{"compound": "Ba3MnSb2O6", "space_group": "P-3m1, No. 164", "system": "at 9 GPa", "method": "r²SCAN+rVV10", "magnetization M [μ_B/atom]": 0.37}
{"compound": "Co3Ni", "space_group": "R-3m", "system": "-3% biaxial strain in the (0001) plane", "method": "DFT-PBEsol", "magnetization M [μ_B/atom]": 1.37}
{"compound": "CuGeF4", "space_group": "C2/c", "system": "at 9 GPa", "method": "r²SCAN0", "magnetization M [μ_B/atom]": 0.17}
{"compound": "V2OH2F2", "space_group": "C2/c, No. 15", "method": "DFT-PBEsol", "magnetization M [μ_B/atom]": 0.57}
{"compound": "MoTlF6", "space_group": "R-3", "method": "PBEsol+SOC", "magnetization M [μ_B/atom]": 0.12}
{"compound": "LaMoO4", "space_group": "I41/a", "method": "DFT-r2SCAN", "magnetization M [μ_B/atom]": 0.17}
{"compound": "Sc4IrCo", "space_group": "P4/mmm", "method": "TPSS", "magnetization M [μ_B/atom]": 0.13}
{"compound": "CaCoNiGe2", "space_group": "I-4m2, No. 119", "method": "DFT-HSE06", "magnetization M [μ_B/atom]": 0.28}
{"compound": "full-Heusler MnCo2Al", "system": "+0.8% isotropic strain within the (110) plane", "method": "v2-sregTM", "magnetization M [μ_B/atom]": 1.00, "observed": "MnCo2Al (Fm-3m): net moment 1 μB/atom (at 4.2 K, by magnetometry, on a polycrystal)"}
{"compound": "Mn4PAs3", "space_group": "Pm, No. 6", "system": "uniaxial strain ∥ [001]: +1.2%", "method": "DFT-r2SCAN", "magnetization M [μ_B/atom]": 1.03}
{"compound": "FeNi7B4", "space_group": "Cmm2", "system": "+4.5% shear strain between [001] and [010]", "method": "HSE12", "magnetization M [μ_B/atom]": 0.41}
{"compound": "EuLiP", "space_group": "P63/mmc, No. 194", "method": "DFT-HSE06", "magnetization M [μ_B/atom]": 2.33}
{"compound": "CoNi4Ag3", "space_group": "P4mm, No. 99", "system": "+3% isotropic strain within the (100) plane", "method": "DFT-r2SCAN", "magnetization M [μ_B/atom]": 0.55}
{"compound": "DyCoAl2", "space_group": "Cmcm, No. 63", "method": "DFT-r2SCAN", "magnetization M [μ_B/atom]": 1.29}
{"compound": "RbFeO6I", "space_group": "P312, No. 149", "method": "DFT-r2SCAN", "magnetization M [μ_B/atom]": 0.22}
{"compound": "MnCu5", "space_group": "Cmmm, No. 65", "method": "DFT-r2SCAN", "magnetization M [μ_B/atom]": 0.70}
{"compound": "CuMnO2", "space_group": "P-1, No. 2", "system": "+1% isotropic strain within the (001) plane", "method": "SCAN", "magnetization M [μ_B/atom]": 0.00}
{"compound": "MnTiVO4", "space_group": "Cm", "system": "+1.6% biaxial strain in the (010) plane", "method": "v2-sregTM", "magnetization M [μ_B/atom]": 0.39}
{"compound": "Co4Cu5", "space_group": "I4/mmm, No. 139", "method": "DFT-r2SCAN", "magnetization M [μ_B/atom]": 0.83}
{"compound": "Sc4RuCo", "space_group": "P4/mmm, No. 123", "method": "PBEsol+SOC", "magnetization M [μ_B/atom]": 0.10}
{"compound": "Co2Ag3Ir3", "space_group": "Amm2, No. 38", "system": "at the lattice parameters of Co2Ag3Cu3", "method": "DFT-HSE06", "magnetization M [μ_B/atom]": 0.88}
{"compound": "Co2Pt", "space_group": "Cmcm, No. 63", "system": "parallel spin alignment", "method": "DFT-PBEsol", "magnetization M [μ_B/atom]": 1.26}
{"compound": "FeCoPtNi", "space_group": "Pmmm, No. 47", "method": "DFT (LDA)", "magnetization M [μ_B/atom]": 1.35, "observed": "FeCoPtNi (alloy, Fm-3m): saturation moment per atom 1.452 μB (50 K, isothermal magnetization)"}
{"compound": "InNi4", "space_group": "Immm, No. 71", "system": "at the lattice parameters of PtNi4", "method": "DFT-PBEsol", "magnetization M [μ_B/atom]": 0.16}
{"compound": "MnAg3", "space_group": "Pm-3m", "system": "on the lattice of MnPt3", "method": "DFT-r2SCAN", "magnetization M [μ_B/atom]": 1.09}
{"compound": "VSnSe3Te", "space_group": "Cm, No. 8", "system": "at the lattice parameters of VPtSe3Te", "method": "rev-vdW-DF2", "magnetization M [μ_B/atom]": 0.17}
{"compound": "Rh4NiCu", "space_group": "P3m1", "system": "-2.4% uniaxial strain along [0001]", "method": "DFT-PBEsol", "magnetization M [μ_B/atom]": 0.23}
{"compound": "FeIr4", "space_group": "C2/m, No. 12", "system": "-3% isotropic strain within the (001) plane", "method": "DFT (LDA)", "magnetization M [μ_B/atom]": 0.00}
{"compound": "Ni5Sn", "space_group": "C2/m", "system": "spins ferromagnetic", "method": "DFT-r2SCAN", "magnetization M [μ_B/atom]": 0.27}
{"compound": "FePt3B4", "space_group": "Pmm2, No. 25", "method": "DFT-r2SCAN", "magnetization M [μ_B/atom]": 0.21}
{"compound": "Ir8FeCo", "space_group": "Cmmm, No. 65", "method": "OFR2", "magnetization M [μ_B/atom]": 0.43}
{"compound": "Ba2VO3", "space_group": "C2/m", "method": "PBEsol+SOC", "magnetization M [μ_B/atom]": 0.00}